Computed values

At the DFT (r2SCAN) level, Sr3ScIn12 [P4/mmm] shows a mean atomic volume of 27 A^3/atom.

At the DFT (r2SCAN) level, Ca2MgRh4As3 [P-4m2] shows a mean atomic volume of 18 A^3/atom.

Measurements on C4H6CuO6 (P21/c) find a volume of 9.67 Å³/atom (293 K, diffraction). At the r²SCAN+rVV10 level, C<sub>4</sub>H<sub>6</sub>CuO<sub>6</sub> [P2<sub>1</sub>/c] shows a mean atomic volume of 9 A^3/atom.

According to DFT (r2SCAN), EuGe₄LaPt₂ [Amm2, no. 38] has a mean atomic volume of 21 A^3/atom.

At the DFT (r2SCAN) level, intermetallic TaGaAl<sub>2</sub> [I4/mmm] shows a mean atomic volume of 16 A^3/atom.

Experiment gives BBr3 (P63/m) a volume of 30.65 Å³/atom (diffraction). According to r²SCAN+rVV10, BBr3 [P63/m] has a mean atomic volume of 30 A^3/atom.

At the DFT (r2SCAN) level, Hf5Mn7 [P-3m1] shows a mean atomic volume of 17 A^3/atom.

According to DFT (r2SCAN), intermetallic Fe<sub>2</sub>Ni<sub>6</sub>Cu [C2/m] has a mean atomic volume of 11 A^3/atom.

At the DFT (r2SCAN) level, Sc8RhPt2 [C2/m] shows a mean atomic volume of 21 A^3/atom.

According to DFT (r2SCAN), Cu2ZnAl2 [Pmmn] has a mean atomic volume of 14 A^3/atom.

According to r²SCAN+rVV10, Sr4RhBr5 [C2/m] has a mean atomic volume of 34 A^3/atom.

At the DFT (r2SCAN) level, intermetallic Fe<sub>2</sub>Pt<sub>2</sub>Cu [C2/m] shows a mean atomic volume of 14 A^3/atom.

At the r²SCAN+U level, KU2O6 [F-43m] shows a mean atomic volume of 17 A^3/atom.

At the r²SCAN+U level, CuZnIrO<sub>4</sub> (copper zinc iridium oxide) [Imma] shows a mean atomic volume of 11 A^3/atom.

At the DFT (r2SCAN) level, YW2Si2C [P4/mmm] shows a mean atomic volume of 16 A^3/atom.

According to DFT (r2SCAN), Hf2ZrCo [Cmcm] has a mean atomic volume of 19 A^3/atom.